r2SCAN run on Magnéli phase Ti6O11 [P-1] finished: cell volume per atom = 10.5 Å^3/atom [measured: volume = 10.57 Å³/atom (diffraction)]
HSE06 run on Al6C3N2 [R-3m, No. 166] finished: calculated bandgap energy = 0.40 eV
r2SCAN run on ZrTi2Ni9 [R-3m, No. 166], (10-11) facet, no spin finished: E_vac − E_F = 4.64 eV
r2SCAN run on Gd2RuGa4Sn2 [I4/mmm, No. 139] finished: G = 38 GPa, elastic modulus = 99 GPa
r2SCAN run on Fe5Ni3 [P4/mmm], elements: metals finished: formation energy E_f of the most favorable swap defect between two different elements = 0.13 eV
r2SCAN run on NdZnAsO [P4/nmm] finished: volumetric mass density = 6.78 g/cc, ΔE vs. competing phases = -92 meV/atom
r²SCAN+rVV10 run on kesterite Cu2CdSnSe4 [I-4] finished: cell volume per atom = 24.2 Å^3/atom [measured: Cu2CdSnSe4 (I-42m): volume = 24.26 Å³/atom (diffraction)]
RPBE run on Ho2NiAs2 [P63/mmc] (remark: +0.92 eV on another face) finished: RPBE adsorption energy of OOH = 2.12 eV